CsVS2O8 (P-3), neutral vanadium-on-sulfur antisite defect, 36-atom host supercell by HISS (remark: doubtful) -> calculated widest band gap in the vicinity of the Fermi level 2.468 eV
Zr2Ti3CrN6 (P-1), hafnium-on-zirconium substitution, substituted fraction x = 1/4 by GAM -> density of states within about 0.4 eV of the Fermi energy 0.467 states/eV per atom, spin polarization near the Fermi level 5.30 %, net spin magnetic moment per cell 3.945 μB, max. atomic spin moment ms 2.552 μB
InAl2NP2 (I-4m2), (100) surface, 5.6 Å film by HISS -> electron affinity (EA) 4.27 eV
In3PAs2 (P2_1), neutral arsenic vacancy defect (site 2 of 2), 24-atom simulation cell, with respect to the elemental phases by r2SCAN+D3(BJ)-ATM -> formation energy 2.76 eV
Ru2NiAl2 (I4mm), neutral nickel-on-aluminum antisite defect (14-fold site), 25-atom simulation cell, with respect to the elemental phases by DFT-PBEsol -> formation energy 1.44 eV
Hf2InN (R-3m), arsenic-on-nitrogen substitution, substituted fraction x = 1/7 by DFT-PBEsol -> density of states within about 0.4 eV of the Fermi energy 0.385 states/eV per atom
Sr2CuCrO3S (P4/nmm), Ni substituting for Cu, 12.5% Ni by EV93 (remark: doubtful: the moment doesn't fit the electron count, so bands are partly filled on this k-mesh) -> net spin magnetic moment per cell 23.81 μB, max. atomic spin moment ms 2.724 μB
Cr3Si4 (I4/mmm), Ga substituting for Si (next to 6 Cr and 4 Si), 1 in 20 by DFT-PBEsol -> density of states within about 0.4 eV of the Fermi energy 0.380 states/eV per atom
Y2Ga2Se (C2/m) by DFT-r2SCAN -> density of states within about 0.4 eV of the Fermi energy 0.212 states/eV per atom
EuZn2Ge2 (I4/mmm) by mBEEF -> total magnetic moment per atom 1.43 μ_B/atom; vs expt.: saturation moment per atom 1.32 μB (powder, in a saturating field, 2 K, magnetization at 5.5 T)
Sr2Pt4Ga3Sn (P-4m2), neutral platinum vacancy defect (site 1 of 3), 30-atom simulation cell, with respect to the elemental phases by MACE-MPA-0 (machine-learned potential) -> formation energy 1.31 eV
LiZrCu4 (F-43m) by DFT-r2SCAN -> volume 13.8 Å3/atom
Sc5RhAg4 (P4/mmm), (101) surface, 6.5 Å film by DFT-PBEsol -> γ_surf 1.49 J/m²
Zr4P3S (R-3m), neutral P vacancy (site 2 of 2), 32-atom cell, from the pure elements by OFR2 (remark: doubtful: it includes the strain energy of another functional's geometry) -> formation energy 3.36 eV
ordered In0.5Ga0.5P (010) (Cm), 6.0 Å thin film by DFT-HSE06 -> electron affinity (EA) 4.55 eV
Y8P3Te4Se (R-3m), lutetium-on-yttrium substitution (next to 3 P and 3 Te), substituted fraction x = 1/16 by r2SCAN+SOC -> density of states within about 0.4 eV of the Fermi energy 0.358 states/eV per atom